Simulation summary

rock-salt lead monoselenide [Fm-3m], +3.6% uniaxial strain along [001] by GGA-PBEsol => mass per unit volume 8.114 g/cc, mean nearest-neighbor separation 3.043 Å, shortest center-to-vertex distance in the Pb coordination polyhedron 3.043 Å, first-shell Pb bond distance (max.) 3.162 Å, mean transverse normal strain -0.279 %; vs experiment: unstrained PbSe (rock salt, Fm-3m): density 8.26 g/cm³
hexagonal Ag₂TaTi [P-6m2, hexagonal] by GGA-PBE (remark: doubtful: the average over energy may be far from the value at the Fermi level itself, and can even change the other way) => density of states within about 0.2 eV of the Fermi energy 1.014 states/eV per atom
KO<sub>3</sub>Br [R3m], +2.4% biaxial strain in the (0001) plane by GGA-PBEsol (remark: without LO-TO splitting) => highest-frequency Γ mode without LO–TO splitting 769 cm⁻¹
ordered Na<sub>0.25</sub>Li<sub>0.75</sub>Cl [Pm-3m] by PBE+D3(BJ) => calculated E<sub>g</sub> 6.06 eV
ordered In<sub>0.5</sub>Al<sub>0.5</sub>N [R3m], +1% biaxial strain in the (0001) plane, other dimensions held by r2SCAN+rVV10 => calculated E<sub>g</sub> 1.21 eV; vs experiment: In0.5Al0.5N (alloy, wurtzite, P63mc): optical gap 2.56 eV (film, sputtered on sapphire, degenerate n-type 10^20-10^21 cm-3, Burstein-Moss shifted)
CaCl<sub>2</sub> (calcium dichloride) [Fm-3m] by LDA => G<sub>H</sub> 17.32 GPa, Young's modulus E in the Hill approximation 46.61 GPa, c<sub>11</sub> 107.1 GPa, c<sub>12</sub> 21.91 GPa, c<sub>44</sub> 8.50 GPa
ordered Cd<sub>0.5</sub>Zn<sub>0.5</sub>S<sub>0.5</sub>Se<sub>0.5</sub> [P3m1] by GGA-PBEsol => effective mass of electrons 0.10 m_e
hexagonal LiO [P63/mmc] by GGA-PBE => calculated direct band gap 2.046 eV; vs experiment: optical gap 3.0 eV (powder, 295 K, UV/Vis diffuse reflectance)